Calculated properties

Compound & Symmetry & System & Theory & Remark & Result & measured \\
\hline
TmMn$_2$B$_2$C & I4/mmm & - & DFT-PBE & - & calculated density 7.461 g cm⁻³; average distance from each atom to its closest neighbor 1.886 Å; lattice parameter a 3.558 Å; c-axis lattice parameter 10.98 Å; mean distance between the manganese site and the 4 closest atoms 2.186 Å & - \\
InCrO$_3$ & Pna2$_1$ & (100)-plane biaxial strain: +2.4% & DFT (LDA) & - & net spin moment 0.60 μ_B/atom & - \\
Cd$_2$SSe & R$\bar{3}$m & at 2 GPa & DFT (LDA) & doubtful & average DOS within approximately ±0.2 eV of the Fermi level 0.166 states/eV per atom & - \\
Ru$_4$GeC$_3$ & R3m & - & SevenNet-l3i5 (machine-learned potential) & - & lowest zone-center optical phonon frequency (negative if imaginary) 86.24 1/cm & - \\
Mo$_4$Cr$_4$CN$_7$ & P3m1 & (0001)-plane biaxial strain: -2% & MACE-MPA-0 (machine-learned potential) & - & V/N 9.0 A^3/atom & - \\
Gd$_2$CoSi$_2$ & C2/m & - & PBE+U & - & maximum local spin moment 7.050 Bohr magnetons & - \\
Ru2Cl3Br3 & Amm2 & - & rev-vdW-DF2 & - & lattice parameter a 5.719 Å; lattice constant b 10.80 Å; c-axis lattice parameter 6.249 Å; calculated density 4.718 g cm⁻³; average distance from each atom to its closest neighbor 2.416 Å; minimum distance from Ru to its nearest neighbors 2.373 Å & - \\
InHgAsS$_3$ & Cc & (001)-plane biaxial strain: +0.75% & HSE06@PBE & - & computed band-gap energy 1.49 eV & - \\
Ru2Co & P63/mmc & - & DFT-PBEsol & - & ρ × λ (directional average) 5.313 10⁻¹⁶ Ω m²; ab-plane ρ × λ 5.304 10⁻¹⁶ Ω m²; out-of-plane (c-axis) ρλ product 5.331 10⁻¹⁶ Ω m² & - \\
Fe$_3$Sn & Fm$\bar{3}$m & - & MACE-MPA-0 (machine-learned potential) & - & V/N 13.7 A^3/atom & Fe3Sn (P63/mmc): volume = 13.98 Å³/atom (diffraction) \\
CsSnI$_2$Br & Imma & ordered C2/m structure & DFT-r2SCAN & - & V/N 45.3 A^3/atom & - \\
In$_3$GaSe$_4$ & P3m1 & ε = +1% along [0001], all other strain components zero & PBE+D3(BJ) & - & average distance from each atom to its closest neighbor 2.618 Å; minimum distance from Ga to its nearest neighbors 2.540 Å; first-shell Ga bond distance (max.) 2.632 Å & - \\